ordered In0.2Ga0.8P0.6As0.4 in #160, at a pressure of 1.5 GPa
functional: r²SCAN
lattice constant a: 3.953 Å
lattice constant c: 48.54 Å
density: 4.827 g/cm³
mean distance to the nearest neighbour: 2.380 Å
mean distance from the Ga site to its 4 nearest neighbours: 2.402 Å

2H-TaS2 in P63/mmc
functional: r2SCAN+D3(BJ)
lattice constant a: 3.320 Å
lattice constant c: 12.10 Å
density: 7.044 g/cm³
mean distance to the nearest neighbour: 2.466 Å
shortest distance from Ta to its first shell of neighbours: 2.466 Å
longest distance from Ta to its first shell of neighbours: 2.466 Å
measured: a = 3.315 Å (2H), density = 6.86 g/cm³ (hexagonal)

BaSr2In3Sn3H3 in R3
functional: r²SCAN
lattice constant a: 8.144 Å
lattice constant c: 15.99 Å
density: 5.510 g/cm³
mean distance to the nearest neighbour: 2.353 Å

ZnGa2Te4 in #111
functional: HSE06
lattice constant a: 5.945 Å
lattice constant c: 6.081 Å
density: 5.527 g/cm³
mean distance to the nearest neighbour: 2.651 Å
measured: ZnGa2Te4 (defect chalcopyrite, I-4): density = 5.67 g/cm³ (structure uncertain)

CdIn2SiN4 in I-42m, at 10 GPa
functional: r²SCAN
lattice constant a: 4.849 Å
lattice constant c: 8.757 Å
density: 6.873 g/cm³
mean distance to the nearest neighbour: 1.890 Å

KNa2BiBr6 in #146
functional: HSE06
lattice constant a: 7.624 Å
lattice constant c: 20.68 Å
density: 3.701 g/cm³
mean distance to the nearest neighbour: 2.930 Å
shortest distance from Bi to its first shell of neighbours: 2.845 Å
longest distance from Bi to its first shell of neighbours: 2.915 Å

Tl2PtBr5Cl in #107
functional: r²SCAN
lattice constant a: 7.287 Å
lattice constant c: 10.18 Å
density: 6.380 g/cm³
mean distance to the nearest neighbour: 2.699 Å

ordered Mg0.5Cd0.5O in #122, at a pressure of 12 GPa
functional: r²SCAN
lattice constant a: 5.278 Å
lattice constant c: 6.727 Å
density: 5.980 g/cm³
mean distance to the nearest neighbour: 1.989 Å
mean distance from the Mg site to its 4 nearest neighbours: 1.926 Å

ordered In0.5Ga0.5N in #115
functional: r²SCAN
lattice constant a: 3.345 Å
lattice constant c: 4.798 Å
density: 6.575 g/cm³
mean distance to the nearest neighbour: 2.020 Å
shortest distance from In to its first shell of neighbours: 2.145 Å
longest distance from In to its first shell of neighbours: 2.145 Å

LaAuSe2 in #58, (010) in-plane biaxial strain of -1.5%
functional: HSE06
lattice constant a: 6.492 Å
lattice constant b: 7.737 Å
lattice constant c: 4.544 Å
density: 7.185 g/cm³
mean distance to the nearest neighbour: 2.585 Å
shortest distance from La to its first shell of neighbours: 3.024 Å

Fe5Ga in Cmmm
functional: PBEsol
lattice constant a: 3.911 Å
lattice constant b: 11.70 Å
lattice constant c: 2.964 Å
density: 8.541 g/cm³
mean distance to the nearest neighbour: 2.434 Å

Sr3Ca3GeO8 in #12
functional: r²SCAN
lattice constant a: 9.701 Å
lattice constant b: 9.720 Å
lattice constant c: 6.812 Å
density: 4.210 g/cm³
mean distance to the nearest neighbour: 2.213 Å
β of the conventional cell: 134.2 °

Sn3GeSi in R3m
functional: r²SCAN
lattice constant a: 4.363 Å
lattice constant c: 53.51 Å
density: 5.159 g/cm³
mean distance to the nearest neighbour: 2.604 Å

LiLa2TaO6 in P21/c
functional: r²SCAN
lattice constant a: 5.625 Å
lattice constant b: 5.774 Å
lattice constant c: 9.723 Å
density: 7.214 g/cm³
mean distance to the nearest neighbour: 2.084 Å
β of the conventional cell: 125.0 °
measured: a = 5.621, b = 5.776 Å (powder X-ray diffraction, on the paper's own axes)

PdNiF6 in #148
functional: HSE06
lattice constant a: 5.019 Å
lattice constant c: 13.49 Å
density: 4.725 g/cm³
mean distance to the nearest neighbour: 1.917 Å
shortest distance from Pd to its first shell of neighbours: 1.905 Å
longest distance from Pd to its first shell of neighbours: 1.905 Å
measured: a = 4.93, c = 13.7 Å (LiSbF6 type)

cubic Na3Sb
functional: r²SCAN
lattice constant a: 7.441 Å
density: 3.075 g/cm³
mean distance to the nearest neighbour: 3.222 Å
shortest distance from Sb to its first shell of neighbours: 3.222 Å
longest distance from Sb to its first shell of neighbours: 3.222 Å
measured: Na3Sb (hexagonal, P63/mmc): density = 2.67 g/cm³ (calculated from crystal structure)

stannite-type Cu2HgSiTe4
functional: r²SCAN
lattice constant a: 6.152 Å
lattice constant c: 11.84 Å
density: 6.419 g/cm³
mean distance to the nearest neighbour: 2.596 Å
shortest distance from Cu to its first shell of neighbours: 2.572 Å
longest distance from Cu to its first shell of neighbours: 2.572 Å
measured: a = 6.092, c = 11.831 Å (stannite, 300 K), density = 6.5416 g/cm³ (tetragonal, calculated from X-ray cell)

In2AlGaSe4 in Cm
functional: HSE06
lattice constant a: 6.367 Å
lattice constant b: 12.73 Å
lattice constant c: 6.396 Å
density: 4.716 g/cm³
mean distance to the nearest neighbour: 2.550 Å
β of the conventional cell: 119.2 °

HfZr2S6 in #148
functional: r2SCAN+D3(BJ)
lattice constant a: 6.334 Å
lattice constant c: 17.57 Å
density: 4.516 g/cm³
mean distance to the nearest neighbour: 2.545 Å

InGaAl2N4 in Amm2
functional: r²SCAN
lattice constant a: 3.220 Å
lattice constant b: 6.458 Å
lattice constant c: 9.138 Å
density: 5.148 g/cm³
mean distance to the nearest neighbour: 1.928 Å
shortest distance from In to its first shell of neighbours: 2.093 Å

BiSeCl in #160
functional: rev-vdW-DF2
lattice constant a: 4.106 Å
lattice constant c: 18.60 Å
density: 5.933 g/cm³
mean distance to the nearest neighbour: 2.883 Å

La4NiPt3Si4 in C2, at 0.5 GPa
functional: r²SCAN
lattice constant a: 6.005 Å
lattice constant b: 14.43 Å
lattice constant c: 6.005 Å
density: 8.374 g/cm³
mean distance to the nearest neighbour: 2.637 Å
shortest distance from Pt to its first shell of neighbours: 2.448 Å

AlB3N4 in P-4m2, +1.2% biaxial strain in the (001) plane
functional: r²SCAN
lattice constant a: 2.703 Å
lattice constant c: 7.718 Å
density: 3.401 g/cm³
mean distance to the nearest neighbour: 1.637 Å
shortest distance from Al to its first shell of neighbours: 1.819 Å
longest distance from Al to its first shell of neighbours: 1.819 Å

Sr2PtH4 in #139
functional: HSE06
lattice constant a: 3.837 Å
lattice constant c: 14.05 Å
density: 6.013 g/cm³
mean distance to the nearest neighbour: 2.091 Å
shortest distance from Sr to its first shell of neighbours: 2.421 Å
longest distance from Sr to its first shell of neighbours: 2.740 Å